Calculated properties

When ScCo2Ga4 (R-3m) (at the lattice parameters of ScIr2Ga4) is calculated with MACE-MPA-0 (machine-learned potential), the elastic constant C44 is 32.72 GPa, the Poisson's ratio (Hill average) is 0.269, the longitudinal speed of sound in a polycrystal is 4.107 km/s, the transverse speed of sound in a polycrystal is 2.309 km/s and the elastic Debye temperature is 300.5 K.

We ran EAM (force field) on Zr3PdNiCuAl3 (P-6) (remark: doubtful: it relaxed to a cell whose proportions differ from the given one's by over 8%) and found that its elastic constant C44 is 42.97 GPa, its Poisson's ratio (Hill average) is 0.415, its longitudinal speed of sound in a polycrystal is 4.856 km/s, its transverse speed of sound in a polycrystal is 1.852 km/s and its elastic Debye temperature is 242.0 K.

Experimentally, InSb (F-43m) has a Poisson's ratio of 0.298 (isotropic average of measured elastic constants), a longitudinal speed of sound of 3.59 km/s (293 K), a transverse speed of sound of 1.91 km/s (293 K) and a Debye temperature of 206 K (calorimetric, limit T to 0 K). Experimentally, InSb (zincblende, F-43m) has a Knoop hardness of 223 kgf/mm², or 2.19 GPa (300 K). When wurtzite InSb (P63mc) is calculated with DFT (PBEsol), the elastic constant C44 is 16.26 GPa, the Poisson's ratio (Hill average) is 0.298, the Vickers hardness (empirical estimate) is 2.996 GPa, the longitudinal speed of sound in a polycrystal is 3.489 km/s, the transverse speed of sound in a polycrystal is 1.871 km/s and the elastic Debye temperature is 190.8 K.

We ran MACE-MPA-0 (machine-learned potential) on Fe3Cu2 (P-3m1) and found that its elastic constant C44 is 31.28 GPa, its Poisson's ratio (Hill average) is 0.389, its longitudinal speed of sound in a polycrystal is 4.819 km/s, its transverse speed of sound in a polycrystal is 2.057 km/s and its elastic Debye temperature is 290.8 K.

We ran MACE-MPA-0 (machine-learned potential) on TiBi2ScO6 (R3) (at the lattice parameters of TiBi2FeO6) and found that its elastic constant C44 is 41.26 GPa, its Poisson's ratio (Hill average) is 0.308, its longitudinal speed of sound in a polycrystal is 4.601 km/s, its transverse speed of sound in a polycrystal is 2.423 km/s and its elastic Debye temperature is 340.9 K.

When Ca2Pt2Pd2P3 (I-4m2) is calculated with PET-MAD-S 1.6 (machine-learned potential), the elastic constant C44 is 30.04 GPa, the Poisson's ratio (Hill average) is 0.347, the longitudinal speed of sound in a polycrystal is 4.602 km/s, the transverse speed of sound in a polycrystal is 2.228 km/s and the elastic Debye temperature is 285.0 K.

We ran EAM (force field) on Co5AlCu (I4mm) (remark: doubtful: it relaxed to a cell whose proportions differ from the given one's by over 8%) and found that its elastic constant C44 is 74.49 GPa, its Poisson's ratio (Hill average) is 0.327, its longitudinal speed of sound in a polycrystal is 4.926 km/s, its transverse speed of sound in a polycrystal is 2.497 km/s and its elastic Debye temperature is 364.8 K.

We ran PET-MAD-S 1.6 (machine-learned potential) on RaSiCl6 (R-3) and found that its elastic constant C44 is 12.42 GPa, its Poisson's ratio (Hill average) is 0.270, its longitudinal speed of sound in a polycrystal is 3.071 km/s, its transverse speed of sound in a polycrystal is 1.724 km/s and its elastic Debye temperature is 194.7 K.

When K5AgO2Se (P4/mmm) (at the lattice parameters of K5AgO2Po) is calculated with PET-MAD-S 1.6 (machine-learned potential), the elastic constant C44 is 6.33 GPa, the Poisson's ratio (Hill average) is 0.288, the longitudinal speed of sound in a polycrystal is 3.528 km/s, the transverse speed of sound in a polycrystal is 1.925 km/s and the elastic Debye temperature is 205.2 K.

Measurements on Al (Fm-3m) find a longitudinal speed of sound of 6.42 km/s (approximate) and a transverse speed of sound of 3.04 km/s (polycrystal, 295 K). Measurements on Al (fcc, Fm-3m) find a Debye temperature of 428 K. Measurements on Al (phase not stated) find a Poisson's ratio of 0.34 (polycrystal, 73 K, annealed). When hexagonal close-packed Al is calculated with EAM (force field), the elastic constant C44 is 16.08 GPa, the Poisson's ratio (Hill average) is 0.363, the longitudinal speed of sound in a polycrystal is 6.574 km/s, the transverse speed of sound in a polycrystal is 3.045 km/s and the elastic Debye temperature is 397.3 K.

When V2FeGaN (P4/mmm) is calculated with PET-OMat-S (machine-learned potential) (remark: doubtful: the cell is unstable against strain in DFT), the elastic constant C44 is 73.50 GPa, the Poisson's ratio (Hill average) is 0.384, the longitudinal speed of sound in a polycrystal is 6.056 km/s, the transverse speed of sound in a polycrystal is 2.628 km/s and the elastic Debye temperature is 388.6 K.

When Bi2Sb2Se3 (R-3m) is calculated with PET-OMAD-S+D3(BJ) (machine-learned potential), the elastic constant C44 is 38.20 GPa and the Poisson's ratio (Hill average) is 0.313.

When Ti2Sn (P63/mmc) is calculated with SevenNet-0 (machine-learned potential), the elastic constant C44 is 14.78 GPa, the Poisson's ratio (Hill average) is 0.412, the longitudinal speed of sound in a polycrystal is 4.665 km/s, the transverse speed of sound in a polycrystal is 1.804 km/s and the elastic Debye temperature is 230.1 K.

When TaPt4Ni4 (I4/mmm) is calculated with PET-OMat-S (machine-learned potential), the elastic constant C44 is 114.4 GPa, the Poisson's ratio (Hill average) is 0.333, the longitudinal speed of sound in a polycrystal is 4.609 km/s, the transverse speed of sound in a polycrystal is 2.308 km/s and the elastic Debye temperature is 321.1 K.

We ran DFT (PBEsol) on HgCd3S3Te (R3m) and found that its elastic constant C44 is 12.68 GPa, its Poisson's ratio (Hill average) is 0.373, its longitudinal speed of sound in a polycrystal is 3.571 km/s, its transverse speed of sound in a polycrystal is 1.606 km/s and its elastic Debye temperature is 179.5 K.

When Zn2Al2S2Se3 (P-3m1) is calculated with PET-MAD-S 1.6+D3(BJ) (machine-learned potential), the elastic constant C44 is 12.90 GPa and the Poisson's ratio (Hill average) is 0.284.